hexagonal Zr₃O (11-20) (P6₃22) (5.6 Å film) was studied in HSE06 hybrid DFT (remark: doubtful: it includes the strain energy of another functional's geometry), where its surface energy γ equals 2.26 J/m^2.
trigonal TaW₄Mo (P-3m1) was studied in PET-OMAD-S (machine-learned potential), where its C44 equals 106.0 GPa, its Voigt-Reuss-Hill Poisson ratio ν_VRH equals 0.328, its longitudinal wave velocity of the polycrystalline aggregate equals 4.820 km/s, its polycrystalline transverse sound velocity equals 2.436 km/s and its Debye temperature derived from elastic moduli equals 323.3 K.
monoclinic Ca₆Si₂SO (C2/m) was studied in MACE-MPA-0+D3(BJ) (machine-learned potential), where its Debye temperature derived from elastic moduli equals 369.0 K.
Within r2SCAN meta-GGA, Hᵢ⁰ in rhombohedral YCd₂BiO₆ (R3) (30-atom cell, from the pure elements) is found to have a formation enthalpy of -0.24 eV.
Ga5P2As2Sb (Cm) was studied in PET-OMAD-S (machine-learned potential), where its polycrystalline transverse sound velocity equals 2.724 km/s and its Debye temperature derived from elastic moduli equals 318.9 K.
V_{Nb}⁰ in tetragonal TaNbRu₆ (I4/mmm) (32-atom cell) was studied in HSE06 hybrid DFT, where its DOS near E_F (about ±0.4 eV) equals 0.872 states/eV per atom.
Pd_{Sr}⁰ in cubic SrPd₄In (F-43m) (24-atom cell, from the pure elements) was studied in r2SCAN meta-GGA, where its formation enthalpy equals 2.25 eV.
monoclinic CrPd₂Au₆ (C2/m) was studied in PBEsol+DMFT (remark: not the ground state), where its largest long-lived d-shell local moment in the paramagnetic state equals 4.440 μB and its highest instantaneous on-site magnetic moment of the d electrons equals 4.508 μB.
A (010) film of Ni5Si (about 11 Å thick) was studied in MS1, where its total magnetic moment per atom equals 0.39 μB/atom.
tetragonal MgY₂Pd₃Al₄ (P-4m2) was studied in rMS-RPBEl, where its DOS near E_F (about ±0.4 eV) equals 0.578 states/eV per atom.
Within HSE06 hybrid DFT, tetragonal TiRuAgAl (100) (I-4m2) (3.7 Å film) is found to have a calculated band gap E_g of 0.00 eV.
When GeCu2O4 (I41/amd) is measured, the ordered moment is 0.89 μB (for Cu, roughly, at 2 K, by neutron diffraction, on a powder). monoclinic GeCu₂O₄ (C2/c) was studied in BLYP, where its largest local magnetic moment (spin contribution) equals 0.577 μB.